Simulation summary

- pyrite-type magnesium ditelluride, element: Te: r²SCAN+rVV10, harmonic lowest optical phonon at Γ (negative if imaginary) by r2SCAN 61 cm⁻¹, highest phonon at Γ without the LO shift by r2SCAN 223 cm⁻¹, lowest phonon among the waves that double the cell (negative if imaginary) by r2SCAN 45 cm⁻¹, most imaginary phonon (negative, or 0 if there is none) by r2SCAN 0 cm⁻¹, top of the phonon spectrum by r2SCAN 255 cm⁻¹, mean phonon frequency by r2SCAN 134 cm⁻¹
- F3Li3MgNiO2 (space group P4/nmm): harmonic phonons (r²SCAN, with PBEsol+U's Born charges) lowest optical phonon at Γ (negative if imaginary) by r2SCAN 74 cm⁻¹, highest phonon at Γ without the LO shift by r2SCAN 658 cm⁻¹, lowest phonon among the waves that double the cell (negative if imaginary) by r2SCAN 31 cm⁻¹, top of the phonon spectrum by r2SCAN 692 cm⁻¹
- BaCu3S3 (space group Pm-3n), element: Ba: r²SCAN, harmonic lowest optical phonon at Γ (negative if imaginary) by r2SCAN 42 cm⁻¹, highest phonon at Γ without the LO shift by r2SCAN 385 cm⁻¹, lowest phonon among the waves that double the cell (negative if imaginary) by r2SCAN 6 cm⁻¹, most imaginary phonon (negative, or 0 if there is none) by r2SCAN 0 cm⁻¹, top of the phonon spectrum by r2SCAN 385 cm⁻¹, mean phonon frequency by r2SCAN 164 cm⁻¹
- cotunnite HfO2 (space group Pnma): r²SCAN, harmonic lowest optical phonon at Γ (negative if imaginary) by r2SCAN 83 cm⁻¹, highest phonon at Γ without the LO shift by r2SCAN 706 cm⁻¹, lowest phonon among the waves that double the cell (negative if imaginary) by r2SCAN 55 cm⁻¹, most imaginary phonon (negative, or 0 if there is none) by r2SCAN 0 cm⁻¹, top of the phonon spectrum by r2SCAN 708 cm⁻¹, mean phonon frequency by r2SCAN 376 cm⁻¹ [measured: HfO2 (P21/c): highest zone-centre phonon 773 cm⁻¹ (Raman scattering)]
- tin(II) sulfide (space group Pnma): r²SCAN+rVV10, harmonic lowest optical phonon at Γ (negative if imaginary) by r2SCAN 42 cm⁻¹, highest phonon at Γ without the LO shift by r2SCAN 292 cm⁻¹, lowest phonon among the waves that double the cell (negative if imaginary) by r2SCAN 30 cm⁻¹, most imaginary phonon (negative, or 0 if there is none) by r2SCAN 0 cm⁻¹, top of the phonon spectrum by r2SCAN 292 cm⁻¹, mean phonon frequency by r2SCAN 149 cm⁻¹
- Ni3Ge (space group Pmmn): r²SCAN, harmonic lowest optical phonon at Γ (negative if imaginary) by r2SCAN 113 cm⁻¹, highest phonon at Γ without the LO shift by r2SCAN 298 cm⁻¹, lowest phonon among the waves that double the cell (negative if imaginary) by r2SCAN 38 cm⁻¹, most imaginary phonon (negative, or 0 if there is none) by r2SCAN 0 cm⁻¹, top of the phonon spectrum by r2SCAN 298 cm⁻¹, mean phonon frequency by r2SCAN 189 cm⁻¹
- CrB3 (space group R-3m), element: Cr: r²SCAN, harmonic lowest optical phonon at Γ (negative if imaginary) by r2SCAN 231 cm⁻¹, highest phonon at Γ without the LO shift by r2SCAN 1033 cm⁻¹, lowest phonon among the waves that double the cell (negative if imaginary) by r2SCAN 118 cm⁻¹, most imaginary phonon (negative, or 0 if there is none) by r2SCAN 0 cm⁻¹, top of the phonon spectrum by r2SCAN 1082 cm⁻¹, mean phonon frequency by r2SCAN 574 cm⁻¹
- Al4Li5 (space group P-3m1): r²SCAN, harmonic lowest optical phonon at Γ (negative if imaginary) by r2SCAN 119 cm⁻¹, highest phonon at Γ without the LO shift by r2SCAN 393 cm⁻¹, lowest phonon among the waves that double the cell (negative if imaginary) by r2SCAN 74 cm⁻¹, most imaginary phonon (negative, or 0 if there is none) by r2SCAN 0 cm⁻¹, top of the phonon spectrum by r2SCAN 401 cm⁻¹, mean phonon frequency by r2SCAN 271 cm⁻¹